Calculated properties

Compound & Space group & Case & experiment & Functional & Remark & Highest optical phonon frequency at Γ [cm^-1] \\
\hline
BeCd$_3$S$_3$Se & No. 156 & 1 GPa & - & DFT-PBEsol & without LO-TO splitting & 536 \\
ScBiSe3 & P21/m & - & - & DFT-HSE06 & without LO-TO splitting & 283 \\
Ag2ZnSnS4 & I-42m & - & - & CAM-B3LYP & without LO-TO splitting & 350 \\
heazlewoodite (Ni$_3$S$_2$) & - & - & highest zone-centre phonon 351 cm⁻¹ (Raman) & MACE-MPA-0 (machine-learned potential) & without LO-TO splitting & 275 \\
Cd$_2$HgZn$_3$O$_6$ & No. 156 & - & - & MACE-MPA-0 (machine-learned potential) & without LO-TO splitting & 536 \\
Cs$_3$NaSe & No. 221 & - & - & PET-MAD-S 1.6 (machine-learned potential) & without LO-TO splitting & 89 \\
TaMoN$_2$ & No. 36 & - & - & PET-OMAD-S (machine-learned potential) & without LO-TO splitting & 558 \\
galena (PbS) & - & (111) in-plane biaxial strain of +2% & unstrained PbS (Fm-3m): highest zone-centre phonon 65 cm⁻¹ (at 300 K) & DFT-PBEsol & without LO-TO splitting & 76 \\
orthorhombic Bi$_2$SiO$_5$ & No. 36 & +2.4% shear deformation between [001] and [010] & - & DFT-r2SCAN & without LO-TO splitting & 1035 \\
SrMo$_2$Si$_2$C & No. 123 & - & - & DFT-r2SCAN & without LO-TO splitting & 541 \\
PdIn$_2$ & No. 140 & (100) in-plane biaxial strain of -0.8% & - & DFT-r2SCAN & without LO-TO splitting & 203 \\
MgHg$_4$Se$_5$ & No. 160 & - & - & PET-MAD-S 1.6 (machine-learned potential) & without LO-TO splitting & 293 \\